First-principles data

With DFT (PBE), we obtain for vacancy-ordered double perovskite Cs2PbCl6 [Fm-3m] a me* of 0.65 m0. Calculations on monoclinic Al₁₀P₈SbAs [Pm] with r2SCAN meta-GGA (remark: doubtful) yield a me* of 0.33 m0. Calculations on monoclinic Ta₂O₅ (tantalum(V) oxide) [C2/m] (+2% equibiaxial strain in (100)) with DFT (PBE) yield a me* of 0.72 m0. As measured, Nb2O5 (α) has an electron mass of 4 m_e (oxygen-deficient, n-type, Seebeck effect). With DFT (PBEsol), we obtain for orthorhombic Nb₂O₅ (niobia) [Cmmm] (remark: doubtful) a me* of 0.38 m0. Calculations on Hf3ZrO8 [Cmmm] (at 15 GPa) with r2SCAN meta-GGA (remark: doubtful) yield a me* of 0.92 m0. With PW91, we obtain for orthorhombic Al₃PAs₂ [Imm2] (remark: doubtful) a me* of 0.31 m0. With DFT (PBEsol), we obtain for rhombohedral LiTaN₂ [R3̄m] a me* of 0.66 m0. Calculations on scheelite-type lead(II) tungstate (P = 6 GPa) with r2SCAN meta-GGA yield a me* of 0.99 m0. With WC, we obtain for orthorhombic BaSnTi₂O₆ [Amm2] a me* of 1.00 m0. Calculations on monoclinic Sn₃GeSe₄ [Pm] (-0.5% equibiaxial strain in (001)) with r²SCAN+rVV10 yield a me* of 0.26 m0. With r2SCAN meta-GGA, we obtain for tetragonal SrAl₂HfO₆ [P4/mmm] a me* of 0.62 m0. Calculations on tetragonal ScTaO₄ (scandium orthotantalate) [P4̄m2] (P = 5 GPa) with DFT (PBE) (remark: doubtful) yield a me* of 0.66 m0. Calculations on rhombohedral Na₂ZrMoO₆ [R3] with SCAN (remark: doubtful) yield a me* of 0.86 m0. Calculations on monoclinic Sn₄Se₅S₃ [Cm] (+1% strain applied along the [100] axis) with r²SCAN+D3(BJ) yield a me* of 0.37 m0. With PBE+D3(BJ), we obtain for monoclinic ZrPtS₄ [P2/m] a me* of 0.43 m0. With r2SCAN meta-GGA, we obtain for tetragonal KScF₄ (potassium scandium tetrafluoride) [I4̄m2] a me* of 2.83 m0. With DFT (PBE), we obtain for hexagonal InAlS₃ [P6₃/mmc] a me* of 0.13 m0. With PBE+D3(BJ), we obtain for SnGeSi6O16 [C2] (+2% biaxial strain in the (010) plane) a me* of 0.81 m0. With mBJ, we obtain for tetragonal NaLaZr₂O₆ [I4̄2m] a me* of 4.06 m0. With DFT (PBE), we obtain for orthorhombic ZrTiO₄ (zirconium titanate) [Cmmm] (-2% equibiaxial strain in (001)) (remark: doubtful) a me* of 0.99 m0. Calculations on PbHgSe2 [R3m] (on the lattice of PbHgTe2) with r²SCAN+D3(BJ) (remark: doubtful: the gap is so narrow that the bands may be inverted) yield a me* of 0.28 m0. With DFT (PBEsol), we obtain for orthorhombic Sn₃GeO₈ [Cmmm] (-1% strain applied along the [010] axis) a me* of 0.18 m0. With DFT (PBEsol), we obtain for orthorhombic Ba₂SnS₄ [Ama2] a me* of 0.45 m0. Experiment gives Bi2O2Se (I4/mmm) an electron mass of 0.37 m_e (along c). With DFT (PBEsol), we obtain for tetragonal Bi₂O₂Se (bismuth oxyselenide) [I4/mmm] a me* of 0.15 m0. Measurements on Si3N4 (amorphous) find an electron mass of 0.5 m_e (film, approximate value). Calculations on beta-trisilicon tetranitride with DFT (PBE) yield a me* of 0.49 m0. With r2SCAN meta-GGA, we obtain for orthorhombic Ga₂PAs [Pmn2₁] (ε_biax = +2% in the (001) plane, all other strains zero) a me* of 0.07 m0. In the lab, unstrained PbSe (NaCl type, Fm-3m) shows an electron mass of 0.3 m_e (300 K, density-of-states). With r2SCAN meta-GGA, we obtain for rock-salt lead(II) selenide [Fm3̄m] (+0.8% equibiaxial strain in (001)) a me* of 0.15 m0. Calculations on monoclinic Li₈SrMgB₄O₁₂ [P2/m] with PBE+D3(BJ) yield a me* of 0.58 m0. Calculations on rutile-type calcium dibromide [P4₂/mnm] (P = 1 GPa) with DFT (PBE) yield a me* of 0.80 m0. Experiment gives unstrained SiC (phase not stated) an electron mass of 0.6 m_e (mean value). Calculations on 27R-carborundum (+1.2% equibiaxial strain in (0001)) with GFN1-xTB (tight binding) yield a me* of 0.58 m0. With DFT (PBE), we obtain for tetragonal La₂YAlO₆ [P4/mmm] a me* of 0.82 m0. Calculations on ZrNBr [Pmmn] (-1.6% biaxial strain in the (001) plane) with PBE+D3(BJ) yield a me* of 0.50 m0.